At the HSE level, FeCoSb4(1 1 0) in P2/m (8.4 Å thick film) (remark: doubtful) shows a work function of 4.58 eV. According to r²SCAN+rVV10+SOC, the (110) surface of La2InGa in P4/mmm (5.4 Å film) has a surface energy of 0.97 J/m2. At the GGA-PBEsol level, a neutral arsenic interstitial (As_i) in Ta3As in P1 (arsenic-rich, 32 atoms/cell) shows a formation energy of 3.49 eV. At the rev-vdW-DF2 level, TaRh2 in Cmmm shows a density of states within about 0.2 eV of the Fermi level of 0.506 states/eV per atom. According to GGA-PBEsol, D019 Co3Pt(0001) in P63/mmc (8.2 Å thick film) has a surface energy of 2.35 J/m2. According to SevenNet-l3i5 (machine-learned potential), a neutral missing gallium atom (V_Ga) (site 5 of 5) in Ga5AlAs2Sb4 in Cm (36-atom supercell, elemental reference states) has a formation energy of 1.28 eV. At the optB86b-vdW level, selenium incorporated on the bromine sublattice (Se_Br) in TaCl3Br in Immm (sublattice concentration 1/8) shows a net spin moment of the cell of 0.999 μB and a largest spin moment on one atom of 0.330 μB. According to r²SCAN, Ti3In in Fm-3m has a lattice constant a of 6.637 Å. According to HSE, arsenic incorporated on the cadmium sublattice (As_Cd) in stannite-type Cu2CdSiTe4 (sublattice concentration 1/4) has a substitution energy of 2.42 eV. According to HSE, magnesium incorporated on the chromium sublattice (Mg_Cr) in β-CrAsO4 (sublattice concentration 1/8) has a calculated widest gap near the Fermi level of 1.565 eV, a calculated gap between filled and empty levels of 1.424 eV, a net spin moment of the cell of 20 μB and a largest spin moment on one atom of 2.581 μB. According to HSE, Nb2Rh(1 0 1) in I4/mcm (6.0 Å thick film) (remark: doubtful: it includes the strain energy of another functional's geometry) has a surface energy of 2.52 J/m2. According to DFT-LDA, 2H delafossite CuAlO2(10-10) (12.3 Å thick film) has an ionization potential of 5.21 eV. At the HSE level, rock salt ThN in Fm-3m (remark: doubtful: it includes the strain energy of another functional's geometry) shows a formation energy of -1.63 eV/atom. In experiments on it, the formation enthalpy is -391.2 kJ/mol (298.15 K, National Bureau of Standards selected value). At the MS-PBEl level, gallium incorporated on the manganese sublattice (Ga_Mn) in tetragonal perovskite KMnF3 in I4/mcm (sublattice concentration 1/8) shows a calculated widest gap near the Fermi level of 1.326 eV and a calculated gap between filled and empty levels of 0.777 eV. At the GGA-PBEsol level, bromine incorporated on the sulfur sublattice (Br_S) in UPS in P4/nmm (dopant: Br, 25%) shows a lattice constant a of 3.795 Å, a lattice constant c of 7.795 Å, a mean distance from the doped site to its 5 nearest neighbours of 2.890 Å and a change in volume per atom of 5.026 %. At the SevenNet-l3i5 (machine-learned potential) level, Pd2AuZn in P4/mmm shows a bulk modulus of 148 GPa. According to r²SCAN+SOC, cadmium incorporated on the bismuth sublattice (Cd_Bi) in Zr2BiAs in P63/mmc (sublattice concentration 1/8) has a density of states within about 0.4 eV of the Fermi level of 0.446 states/eV per atom. At the HSE level, Rb8K4As3P in Imm2 shows a formation energy of -0.30 eV/atom. At the GGA-PBEsol level, HfZr2N in R-3m shows a density of states within about 0.4 eV of the Fermi level of 0.966 states/eV per atom. At the GGA-PBEsol level, Ca2SnO4 in I4/mmm shows a volume of 13.7 Å³/atom. In the lab, Ca2SnO4 (Pbam) shows a volume of 13.02 Å³/atom (diffraction). According to BEEF-vdW, a neutral missing arsenic atom (V_As) (site 4 of 8) in GaAl3As4 in P3m1 (64-atom supercell, elemental reference states) (remark: doubtful: it includes the strain energy of another functional's geometry) has a formation energy of 3.43 eV. At the r²SCAN level, antimony incorporated on the sulfur sublattice (Sb_S) in KNa2PO3S in Cm (sublattice concentration 1/4) shows a substitution energy of 3.79 eV. At the vdW-DF3-opt1 level, chlorine incorporated on the selenium sublattice (Cl_Se) in a sheet of HfSe2 (sublattice concentration 1/32) shows a work function of 5.05 eV. According to HSE, YWN3 in Pmc21 has a calculated band gap of 2.59 eV. At the r²SCAN+rVV10 level, platinum incorporated on the palladium sublattice (Pt_Pd) (site 1 of 3) in Sr2Pd4InAs3 in C222 (sublattice concentration 1/12) shows a density of states within about 0.4 eV of the Fermi level of 0.509 states/eV per atom. According to DFT-LDA, NpFe2Si2(1 0 0) in I4/mmm (7.8 Å thick film) (remark: doubtful) has a surface energy of 2.50 J/m2. At the PET-OMAD-S (machine-learned potential) level, gallium incorporated on the indium sublattice (Ga_In) in InAl4P3Sb2 in R3m (sublattice concentration 1/4) shows a substitution energy of -0.25 eV. At the PET-OMAD-S (machine-learned potential) level, MnP-type PtSi(0 0 1) (11.8 Å thick film) shows a surface energy of 1.69 J/m2. According to r²SCAN+D3(BJ), Br substituting for S (site 1 of 3) in HfPt2S3Se3 in P3m1 (1 in 12) has a substitution energy of 1.01 eV. According to SevenNet-0 (machine-learned potential), nitrogen incorporated on the oxygen sublattice (N_O) in SrHOBr in C2/m (sublattice concentration 1/8) has a substitution energy of 4.91 eV. According to DFT-LDA, AgCu7(1 1 0) in P4/mmm (5.5 Å thick film) has a calculated band gap of 0.00 eV. According to PET-MAD-S 1.6 (machine-learned potential), Y5Cu4Ga(1 1 0) in P4/mmm (4.9 Å thick film) has a surface energy of 1.03 J/m2.